Simulation summary

## RbLiSiP2 [P4222, no. 93]
r²SCAN+rVV10 results
volume: 22.6 Å^3/atom

## LiY2B6 [Pmma, no. 51]
r²SCAN results
volume: 10.9 Å^3/atom

## Fe6SiP2 [P-6]
GGA-PBE results
volume: 11.3 Å^3/atom

## Mg2Ni3O5 [R-3m, no. 166]
r²SCAN results
volume: 9.1 Å^3/atom

## Zr4Ir7Ge6 [Im-3m]
GGA-PBE results
volume: 16.4 Å^3/atom

## FeCrO3(PO4) [P1, no. 1]
r²SCAN+U results
volume: 12.5 Å^3/atom

## cubic Zn3N2
HSE results
volume: 11.6 Å^3/atom

## BaFe2Ge2 [I4/mmm, no. 139]
r²SCAN results
volume: 21.7 Å^3/atom

## LaAu2 [P6/mmm]
r²SCAN results
volume: 24.3 Å^3/atom

## SrCa3Cu [Cmcm, no. 63]
r²SCAN results
volume: 37.9 Å^3/atom

## Nd4Te3S4 [C2/m, no. 12]
GGA-PBE results
volume: 30.9 Å^3/atom

## C6H2O4Cl2 [P21/c, no. 14]
r²SCAN+D4 results
volume: 12.2 Å^3/atom
measured: volume 12.31 Å³/atom (100 K, diffraction)

## Mg4NiS5 [R-3m, no. 166]
r²SCAN results
volume: 16.9 Å^3/atom

## La3Br2 [P-3m1, no. 164]
r²SCAN+rVV10 results
volume: 35.1 Å^3/atom

## clinopyroxene NaMnGe2O6
r²SCAN+rVV10 results
volume: 11.4 Å^3/atom

## Bi2NiMnO6 [P21/c, no. 14]
r²SCAN results
volume: 11.5 Å^3/atom

## KYS2 [P63mc, no. 186]
HSE results
volume: 26.1 Å^3/atom
measured: KYS2 (R-3m): volume 25.54 Å³/atom (293 K, diffraction)

## Rb2Te3 [Pnma, no. 62]
r²SCAN+rVV10 results
volume: 40.0 Å^3/atom
measured: volume 40.83 Å³/atom (diffraction)

## K2BC3N3 [P-62m]
r²SCAN results
volume: 17.9 Å^3/atom

## antifluorite Rb2Se [Fm-3m, no. 225]
r²SCAN results
volume: 43.5 Å^3/atom
measured: volume 42.97 Å³/atom (diffraction)

## YMn3Co2 [Cmmm]
r²SCAN results
volume: 15.5 Å^3/atom

## Rh2UO6 [P42/mnm, no. 136]
r²SCAN results
volume: 11.8 Å^3/atom

## LaOI [P4/nmm]
rev-vdW-DF2 results
volume: 26.2 Å^3/atom
measured: volume 26.12 Å³/atom (diffraction)

## CuCrO(PO4) [C2/c, no. 15]
r²SCANh results
volume: 10.7 Å^3/atom

## Cs3NaPb8O18 [R-3m]
r²SCAN+rVV10 results
volume: 20.6 Å^3/atom

## CsMg2AuBi2 [I4/mmm, no. 139]
r²SCAN+rVV10 results
volume: 35.3 Å^3/atom

## OsAsSe [P213, no. 198]
GGA-PBE results
volume: 18.3 Å^3/atom

## MgSb2O6 [P-31m, no. 162]
r²SCAN+U results
volume: 11.7 Å^3/atom
measured: MgSb2O6 (P42/mnm): volume 10.97 Å³/atom (diffraction)

## shandite (Ni3Pb2S2)
GGA-PBE results
volume: 18.4 Å^3/atom
measured: volume 17.51 Å³/atom (diffraction)

## LiMoO2 [P-1]
HSEsol results
volume: 8.9 Å^3/atom

## Rb2CuInI6 [P1, no. 1]
r²SCAN+rVV10 results
volume: 38.8 Å^3/atom

## MgHfF6 [P312, no. 149]
r²SCAN0 results
volume: 16.2 Å^3/atom